* BiMg₂VO₆ (Cmcm): HSE06 theoretical minimum vertical gap between the valence and conduction bands 4.69 eV
* ScAlCO (P6₃mc): r²SCANh theoretical minimum vertical gap between the valence and conduction bands 3.37 eV, mass per unit volume 3.60 g/cm^3
* PbHfO₃ (lead hafnate) (Pna2₁): HSE06 theoretical minimum vertical gap between the valence and conduction bands 3.88 eV; vs observed: PbHfO3 (perovskite, Pbam): band gap 3.4 eV (optical measurement)
* MgSnI₄ (P3̄m1): HSE06 theoretical minimum vertical gap between the valence and conduction bands 2.62 eV
* TaS₂I₂ (P1̄): HSE06 theoretical minimum vertical gap between the valence and conduction bands 2.29 eV
* Li₂TiS₂ (P3̄m1): r2SCAN theoretical minimum vertical gap between the valence and conduction bands 0.76 eV
* Cu₇Hg₂Ga₇Cl₃₂ (P1): HSE06 theoretical minimum vertical gap between the valence and conduction bands 1.98 eV, theoretical electronic band gap E_g with SOC included 1.93 eV
* Li₂ZnSnS₄ (Pc): r2SCAN theoretical minimum vertical gap between the valence and conduction bands 2.73 eV; vs observed: band gap 2.87 eV (powder, diffuse reflectance)